Computed values

SnGe7Se8 [Cm, No. 8], biaxially strained by +1.6% in the (001) plane by PBE0@PBE -> calculated smallest direct gap 2.338 eV
La2MoN2O2 [P-6m2] by GGA-PBEsol -> lattice constant a 3.481 Å, lattice constant c 9.878 Å, density 6.950 g/cm³, mean distance to the nearest neighbour 2.210 Å, shortest distance from N to its first shell of neighbours 2.010 Å, longest distance from N to its first shell of neighbours 2.868 Å
AgCrZrSe4 [P2/m, No. 10] by SevenNet-l3i5 (machine-learned potential) -> formation energy -0.76 eV per atom
AsPN2I4 [Cm, No. 8] by PET-MAD-S 1.6+D3(BJ) (machine-learned potential) -> formation energy -0.12 eV per atom
La2ScAlO6 [P4/mmm] by WC (remark: doubtful) -> hole mass (harmonic mean over directions) 1.150 m_e
IrPdSi2 [Pmn21, No. 31], biaxially strained by -1.5% in the (001) plane by GGA-PBE -> density of states within about 0.2 eV of the Fermi level 0.189 states/eV per atom, energy relative to the unstrained cell 6.923 meV/atom, mean in-plane stress, positive in tension -5.077 GPa
MgPbO2 [P4/nmm] by GGA-PBEsol -> hole mass (harmonic mean over directions) 1.026 m_e
fluorite-type ScH2 by TPSS -> density of states within about 0.2 eV of the Fermi level 0.230 states/eV per atom, mean Fermi velocity 5.755 10⁵ m/s
Ta3Si5 [P4/mmm] by PW91 -> density of states within about 0.2 eV of the Fermi level 0.770 states/eV per atom
Li3SbNi2O6 [C2/m] by PBE+U -> formation energy -1.93 eV per atom
Al5Co3 [Im-3m, No. 229] by GGA-PBEsol -> density of states within about 0.2 eV of the Fermi level 0.542 states/eV per atom, spin polarisation near the Fermi level 7.29 %, largest spin moment on one atom 0.218 μB
Si2CO6 [C2, No. 5], under uniaxial strain of -2% in the [010] direction by HSE06@PBE -> calculated smallest direct gap 8.324 eV
W3Mn [Pm-3n, No. 223] by revPBE (remark: doubtful) -> volume 15.2 Å³ per atom
GeGa2Se2Te2 [I-4m2, No. 119] by SevenNet-0 (machine-learned potential) -> formation energy -0.14 eV per atom
AlTaO4 [C2/m], -3% biaxial strain in the (001) plane by GGA-PBEsol -> lattice constant a 11.80 Å, lattice constant b 3.672 Å, lattice constant c 6.571 Å, density 6.648 g/cm³, mean distance to the nearest neighbour 1.833 Å, shortest distance from Ta to its first shell of neighbours 1.814 Å [expt.: AlTaO4 (C2/m): a = 12.135, b = 3.776, c = 6.449 Å (database entry for the structure in Z. Anorg. Allg. Chem. 596, on the paper's own axes); unstrained AlTaO4 (alumotantite, Pbcn): density = 7.47 g/cm³]
Fe4O3S3 [R32], at 5 GPa by GGA-PBE (remark: not the ground state) -> change in volume -9.574 %
orthorhombic ZnSiN2 [Pna21, No. 33], under uniaxial strain of +1.5% in the [100] direction by MACE-MPA-0+D3(BJ) (machine-learned potential) -> energy relative to the unstrained cell 2.121 meV/atom, uniaxial stress, positive in tension 4.382 GPa
SnSiGe2 [Pmm2, No. 25] by GGA-PBEsol -> shear modulus (Hill average) 40.26 GPa, Young's modulus (Hill average) 99.70 GPa, Poisson's ratio (Hill average) 0.238, Vickers hardness (empirical estimate) 6.080 GPa, longitudinal speed of sound in a polycrystal 4.897 km/s, transverse speed of sound in a polycrystal 2.871 km/s
Sr3Zr2PbO9 [P4/mmm, No. 123] by mBJ -> mean electron effective mass 0.38 electron masses
SiGe3 [P3m1, No. 156], biaxially strained by +1.5% in the (0001) plane by LDA -> energy relative to the unstrained cell 5.636 meV/atom, mean in-plane stress, positive in tension 2.693 GPa
CdZnO2 [P-4m2], -1.5% uniaxial strain along [100] by GGA-PBEsol -> lattice constant c 4.970 Å, density 6.295 g/cm³, mean distance to the nearest neighbour 2.033 Å, shortest distance from Cd to its first shell of neighbours 2.187 Å, longest distance from Cd to its first shell of neighbours 2.189 Å, mean transverse strain 0.556 %
In3Ga4P7 [R3m, No. 160] by GGA-PBE (remark: doubtful: it includes the strain energy of another functional's geometry) -> formation energy -0.31 eV per atom
tetragonal gamma-LiAlO2, biaxially strained by +0.8% in the (001) plane by GGA-PBEsol -> calculated band gap 4.57 eV
HfZrGe2O8 [I-4, No. 82], (100) biaxial strain, ε∥ = +2.25%, ε⊥ = 0 by GGA-PBEsol -> mean electron effective mass 0.78 electron masses